DFT results

CsAuBr2F (I4/mmm, no. 139) by r²SCAN+rVV10 → volume 28.9 Å³ per atom
TaMo9 (P2_1/m, no. 11) by r2SCAN → volume 15.8 Å³ per atom
WTeS (F-43m, no. 216) by r2SCAN → volume 22.7 Å³ per atom
Ni5SnS2 (I4/mmm) by r²SCAN+rVV10 → volume 14.3 Å³ per atom
RbTlCO3 (C2/m, no. 12) by r2SCAN → volume 19.7 Å³ per atom
LiLu(CO3)2 (R-3, no. 148) by r2SCAN → volume 10.4 Å³ per atom
Rh4PdZn5 (P4/mmm, no. 123) by r2SCAN → volume 13.4 Å³ per atom
YFe6Zn6 (Immm) by r2SCAN → volume 14.3 Å³ per atom
HfFeSb (F-43m, no. 216) by r2SCAN → volume 19.1 Å³ per atom
Li3GdP2 (P-3m1) by r2SCAN → volume 16.4 Å³ per atom
BaPd(IO3)4 (P1, no. 1) by r2SCAN → volume 16.9 Å³ per atom [expt.: volume 16.60 Å³/atom (293 K, diffraction)]
Y4Pd5Pt (C2/m, no. 12) by r2SCAN → volume 20.4 Å³ per atom
Na2Sn3I8 (C2/m, no. 12) by r²SCAN+rVV10 → volume 39.7 Å³ per atom
Sc3GaS (Pnma, no. 62) by r2SCAN → volume 19.9 Å³ per atom
ScCo6Sn6 (P6/mmm, no. 191) by r2SCAN → volume 16.3 Å³ per atom
TlAgMnBr6 (P312, no. 149) by r²SCAN+U+rVV10 → volume 28.0 Å³ per atom